Calculated properties

[DFT (r2SCAN)] Pb8S3Se5 (Pmm2, #25): E − E(Pm ordering) = -0.844 meV per atom
[optB88-vdW] ZrGe3O8 (P-4m2, #115): electron band mass = 0.37 m₀
[MACE-MPA-0+D3(BJ) (machine-learned potential)] GaSbCl3I3 (P3): ΔHf = -0.93 eV per atom
[hybrid DFT (HSE06)] AlGa2N3 (P3m1, #156): computed minimum vertical band gap = 3.655 eV; vs experimental value: AlGa2N3 (alloy, P63mc): band gap = 4.09 eV (film, photoluminescence peak)
[GFN1-xTB (tight binding)] WMo3Se8 (Imm2, #44), +2.4% isotropic strain within the (010) plane: cell volume per atom = 20.6 Å³/atom
[DFT (PBE)] G-phase Ni16V6Si7: cell volume per atom = 11.6 Å³/atom
[DFT (PBEsol)] Al3Cu2 (Immm, #71), -0.8% uniaxial deformation along [100]: a = 2.710 Å, b = 3.629 Å, unit-cell edge length c = 14.04 Å, crystal density = 5.006 g cm⁻³, mean nearest-neighbour (NN) spacing = 2.631 Å, shortest Al–X distance (X in the first shell) = 2.623 Å
[PW91] Zn2Hg2Cd3Te7 (R3m, #160), +0.75% isotropic strain within the (0001) plane: computed band gap = 0.27 eV